Calculated properties

Experiment gives Ni (Fm-3m) a volume of 10.94 Å³/atom (293 K, diffraction). Within r2SCAN, face-centered cubic Ni is found to have a volume per atom of 10.5 Å^3/atom.
When YSi2 (P6/mmm) is measured, the volume is 17.53 Å³/atom (diffraction). hexagonal YSi2 was studied in PBEsol, where its volume per atom equals 18.6 Å^3/atom.
Nb2CAs in #26 (under 4.5 GPa) was studied in PET-MAD-S 1.6 (machine-learned potential), where its volume per atom equals 16.2 Å^3/atom.
TiVRe in #74 was studied in PBEsol, where its volume per atom equals 15.1 Å^3/atom.